Calculated properties

crystal; symmetry; case; experiment; functional; remark; result
rhodium(III) iodide; C2/m; -; optical gap = 1.2 eV (powder); rev-vdW-DF2; on a k-mesh that can miss the band edges; calculated energy gap 0.90 eV
Y/Ta co-doped orthorhombic Pbcn HfO2 with 12.5% Y and 12.5% Ta on the cation sites; -; σ = 0, single SQS configuration, Hf24Y4Ta4O64; -; HSE06 on r²SCAN+rVV10 geometries; not checked against measurements; calculated energy gap (counting any defect levels) 5.85 eV
Mg-doped layered hexagonal ZnO (16.7% of cation sites, layers held flat); -; wz (0001) in-plane lattice, ε_∥ = 0%, 1 SQS, Zn40Mg8O48; -; LDA; the same calculation in HSE06 missed its lab check; calculated energy gap (counting any defect levels) 1.51 eV
polar orthorhombic (Pca21) HfO2 with Te on 3.12% of the cation sites; -; stress-free, one quasi-random Hf31TeO64 cell; -; LDA; not checked against measurements; calculated energy gap (counting any defect levels) 3.52 eV
polar orthorhombic (space group No. 29) HfO2 co-substituted with Y (12.5% of cation sites) and Ge (6.25% of cation sites) plus compensating O-site vacancies (3.12% of O sites); -; σ = 0, single SQS configuration, Hf26Y4Ge2O62; -; PBEsol; not checked against measurements; calculated energy gap (counting any defect levels) 3.67 eV
Ca/Ti co-substituted wurtzite GaN with cation-site fractions of 12.5% Ca and 12.5% Ti; -; σ = 0, single SQS configuration, Ga36Ca6Ti6N48; -; LDA; the same calculation in HSE06 missed its lab check; calculated energy gap (counting any defect levels) 1.37 eV
Ga-doped layered hexagonal Al0.67Sc0.33N (8.33% of cation sites, layers held flat); -; wz (0001) in-plane lattice, ε_∥ = +2%, 1 SQS, Al28Sc16Ga4N48; -; HSE06 on r²SCAN+rVV10 geometries; this method missed its lab check; calculated energy gap (counting any defect levels) 2.67 eV
rutile TiO2 with 4 Al_Ti and 2 V_O per 12-f.u. cell; -; one quasi-random cell, stress-free, space group Pm; -; DD-PBE0 on r²SCAN+rVV10 geometries; not checked against measurements; calculated energy gap 3.80 eV
antipolar orthorhombic (Pbca) HfO2 with Al on 3.12% of the cation sites, Sc on 3.12% of the cation sites and compensating vacancies on 1.56% of the O sites; -; stress-free, one quasi-random Hf30AlScO63 cell; -; HSE06 on r²SCAN+rVV10 geometries; not checked against measurements; calculated energy gap (counting any defect levels) 5.47 eV
anatase TiO2 with 4 Al for Ti and 2 O vacancies in 16 formula units; -; lowest arrangement found, stress-free, space group P-1; -; HSE06 on r²SCAN+rVV10 geometries; "not checked against measurements; a lower form of the anatase cell exists"; calculated energy gap 4.63 eV
tetragonal (P42/nmc) HfO2 with Cd on 6.25% of the cation sites and compensating vacancies on 3.12% of the O sites; -; stress-free, one quasi-random Hf30Cd2O62 cell; -; r2SCAN; "not checked against measurements; the tetragonal cell is distorted, and is tetragonal only on average"; calculated energy gap (counting any defect levels) 4.08 eV
NaCl-type AlN with Ga substituting 8.33% of the cations; -; σ = 0, single SQS configuration, Al44Ga4N48; -; HSE06 on r²SCAN+rVV10 geometries; this method missed its lab check; calculated energy gap (counting any defect levels) 5.31 eV
wurtzite GaN with 8.33% B on the cation sublattice; -; (0001) layer biaxially strained by +3%, one Ga44B4N48 quasirandom cell, no configurational averaging; -; HSE06 on r²SCAN+rVV10 geometries; this method missed its lab check; calculated energy gap (counting any defect levels) 3.11 eV
antiparallel bilayer PtSe2 with AbC AcB stacking; -; compressed along the stacking direction at 4 GPa, stacking written bottom first, anions in caps; -; HSE06 on r²SCAN+rVV10 geometries; not checked against measurements; calculated energy gap 0.90 eV
rutile TiO2; -; pseudomorphic (001) layer, equibiaxial strain +3%, crystal symmetry I-4; -; LDA; not checked against measurements; calculated energy gap 1.97 eV
tetragonal (P42/nmc) ZrO2 with La on 12.5% of the cation sites and compensating vacancies on 3.12% of the O sites; -; clamped to the polar phase's (111) plane at +2% biaxial strain, in its own lowest orientation, one quasi-random Zr28La4O62 cell; -; r2SCAN; "not checked against measurements; the tetragonal cell is distorted, and is tetragonal only on average"; calculated energy gap (counting any defect levels) 4.37 eV